crystal; space group; system; theory; formation energy per atom [eV per atom]; experiment
Ca12RhV7O32; No. 1; -; r²SCAN; -2.92; -
MgNb2O6; No. 113; -; HSE; -2.79; MgNb2O6 (Pbcn): formation enthalpy = -2576 kJ/mol (powder, DSC heat of reaction of MgO with Nb2O5)
Zr2SiAs3; No. 31; -; r²SCAN; -0.91; -
Na2Cu4S3; No. 12; -; r²SCAN; -0.62; -
hexagonal LiMnBO3; -; -; r2SCAN+U; -2.44; -
Sc6Se5; C2/m; -; r2SCAN+rVV10; -1.64; -
TlTeS; P1; -; r2SCAN+rVV10; -0.22; -
HT-clinoenstatite MgSiO3; -; -; HSE; -2.92; MgSiO3 (orthoenstatite, Pbca): formation enthalpy = -1546 kJ/mol (298 K)
Ta16W16Ni; R-3m; no spin; r²SCAN; 0.10; -
Sr6PbO8; No. 225; -; r²SCAN; -2.63; -
Lu2Zr2O7; P-1; no spin; r2SCAN+rVV10; -3.76; -
Ba4Zn3Al; No. 25; -; r²SCAN; -0.20; -
K2Ge2O5; No. 15; -; r2SCAN+rVV10; -1.93; -
BaMn3O6; No. 14; -; r2SCAN+U; -2.25; -
CaAl4; No. 139; -; r²SCAN; -0.22; -
Ce2Zr2O7; No. 227; -; r²SCAN; -3.77; -